Calculated properties

Compound & Symmetry & Case & Theory & Result & experiment \\
\hline
ZnMoTeO6 & P2_12_12 & - & hybrid DFT (HSE06) & calculated Eg 4.2 eV & - \\
YZr2Ta3C6 & C2/m & slab: large & DFT (r2SCAN) & H adsorption energy (r2SCAN) -0.54 eV; S adsorption energy (r2SCAN) -1.40 eV; r2SCAN-calculated ΔΔE_ads(H − S) 0.86 eV & - \\
Zr4N5Te & P-3m1 & - & DFT (PBEsol) & volume per atom 14 Å³/atom & - \\
γ-indium sesquiselenide & - & - & r2SCAN+rVV10 & density 5.36 g/cc; energy above the convex hull of competing phases -20 meV per atom; cohesive energy 3.35 eV atom⁻¹ & In2Se3 (phase not stated): density = 5.67 g/cm³ (300 K), cohesive energy = 3.05 eV per atom (heats of formation) \\
lead pyroarsenate (Pb2As2O7) & C2/m & - & hybrid DFT (HSE06) & calculated Eg 3.6 eV & - \\
galena (lead monosulfide) & Fm-3m & - & r2SCAN+rVV10 & volume per atom 26 Å³/atom & volume = 26.15 Å³/atom (diffraction) \\
La2MgSnO6 & P21/c & - & DFT (r2SCAN) & density 6.61 g/cc; energy above the convex hull of competing phases -13 meV per atom; cohesive energy 6.06 eV atom⁻¹ & - \\
neodymium sesquioxide (Nd2O3) & R-3c & spin polarisation off & DFT (r2SCAN) & formation energy -3.6 eV atom⁻¹ & Nd2O3 (hexagonal, P-3m1): formation enthalpy = -432.1 kcal/mol (298 K) \\